DFT results

CdRhPdZn (space group F-43m, no. 216) was studied in PET-MAD-S 1.6 (machine-learned potential) (remark: without LO-TO splitting), where its highest-frequency Γ mode without LO–TO splitting equals 199 cm⁻¹.
PtIr2Cu3 (space group P-6m2) (+2.25% biaxial strain in the (0001) plane) was studied in PBEsol (remark: without LO-TO splitting), where its highest-frequency Γ mode without LO–TO splitting equals 245 cm⁻¹.
ordered Ga0.2Al0.8P0.2Sb0.8 (space group R3m, no. 160) (under biaxial strain of +3% in the (0001) plane) was studied in MACE-MPA-0 (machine-learned potential) (remark: without LO-TO splitting), where its highest-frequency Γ mode without LO–TO splitting equals 377 cm⁻¹.
silver metaphosphate (space group C2/m, no. 12) was studied in PBEsol (remark: without LO-TO splitting), where its highest-frequency Γ mode without LO–TO splitting equals 868 cm⁻¹.
ordered In0.5Ga0.5P0.5Sb0.5 (space group P3m1, no. 156) (sheared by +6.75% between the [0001] and [1-100] axes) was studied in PBEsol (remark: without LO-TO splitting), where its highest-frequency Γ mode without LO–TO splitting equals 326 cm⁻¹.
Within PBEsol, ordered GaP0.6As0.4 (space group Cm, no. 8) (under 1 GPa pressure) (remark: without LO-TO splitting) is found to have a highest-frequency Γ mode without LO–TO splitting of 373 cm⁻¹.
PdSi2 (space group I4/mcm, no. 140) was studied in LDA (remark: without LO-TO splitting), where its highest-frequency Γ mode without LO–TO splitting equals 390 cm⁻¹.
In2Si2O7 (space group C2/m) (-2.4% uniaxial strain along [010], other dimensions held) was studied in PBEsol (remark: without LO-TO splitting), where its highest-frequency Γ mode without LO–TO splitting equals 1128 cm⁻¹. Experimentally, unstrained In2Si2O7 (C2/m) has a highest zone-centre phonon of 1175 cm⁻¹ (infrared spectroscopy).